Calculated properties

1. CaCdGeP2 (P63mc), (11-20) surface, 4.0 Å film: DFT (r2SCAN) conduction band minimum below the vacuum level 3.9 eV
2. gamma-InSe (R3m), sheet, 2 layers: DFT (LDA) conduction band minimum below the vacuum level 4.7 eV [experiment: InSe (layered, R3m): electron affinity 4.45 eV (few layers)]